When H₂AlCoO₄ [#8] is calculated with optPBE-vdW, the mean atomic volume is 8.3 Å^3/atom. We ran r2SCAN meta-GGA on CaBeSbH [P3m1] and found that its total (electronic + ionic) dielectric constant is 15.5. When Cd₃HgZn₂Te₆ [#156] is calculated with SevenNet-0+D3(BJ) (machine-learned potential) (remark: without LO-TO splitting), the maximum zone-center phonon frequency (no LO-TO splitting) is 169 cm⁻¹. When RbHgGaF₆ [#149] is calculated with N12 (remark: doubtful), the harmonic average of the effective mass of holes over crystal directions is 6.532 m_0. When ordered Sn₀.₃₇₅Si₀.₆₂₅ [#160] (on the lattice of Ge3Si5) is calculated with MGGAC, the near-Fermi-level density of states (DOS, window half-width ≈ 0.2 eV) is 0.169 states/eV per atom. When NbNi [#123] is calculated with HISS, the near-Fermi-level density of states (DOS, window half-width ≈ 0.2 eV) is 0.629 states/eV per atom, the mean Fermi velocity ⟨vF⟩ is 6.216 10⁵ m/s, the C11 is 295.5 GPa, the C12 is 190.1 GPa, the C13 is 153.0 GPa and the C33 is 337.3 GPa. When WB₂ [#166] is calculated with WC, the near-Fermi-level density of states (DOS, window half-width ≈ 0.2 eV) is 0.298 states/eV per atom. We ran DFT (PBEsol) on Mg₃Cd₂ZnS₆ [#115] and found that its long-wavelength refractive index n∞ averaged over polarisation directions is 2.251 and its Δn (ne − no) is -0.020. When RbKAuBi [#11] is calculated with DFT (PBEsol), the calculated min. direct gap is 0.945 eV. When BaCaIrGa [#160] is calculated with HSE06 hybrid DFT (remark: doubtful: it includes the strain energy of another functional's geometry), the ΔHf is -0.46 eV atom⁻¹. When Ba₂LaZrO₆ [#12] is calculated with r2SCAN meta-GGA, the shortest Zr–neighbor distance in the first coordination shell is 2.100 angstrom and the distance from Zr to its farthest first-shell neighbor is 2.109 angstrom. We ran RPA@r²SCAN on NbRuAs [#216] and found that its ΔHf is -0.53 eV atom⁻¹. When MgYZn₄ [#191] is calculated with HSE06 hybrid DFT (remark: without LO-TO splitting), the maximum zone-center phonon frequency (no LO-TO splitting) is 236 cm⁻¹. When GeBiF₅ [#15] is calculated with DFT (PBEsol), the speed of sound (shear waves, polycrystal) is 1.428 km s⁻¹ and the ΘD (elastic) is 177.2 K. We ran HSE06+D3(BJ) on ordered NbS₀.₇₅Se₁.₂₅ [#156] and found that its mean atomic volume is 19.7 Å^3/atom. We ran vdW-DF-cx on BN [P-6m2] and found that its calculated min. direct gap is 4.200 eV. In the lab, BN (hexagonal (layered), P63/mmc) shows a smallest direct gap of 6.42 eV (film, 300 K, photocurrent excitation spectroscopy).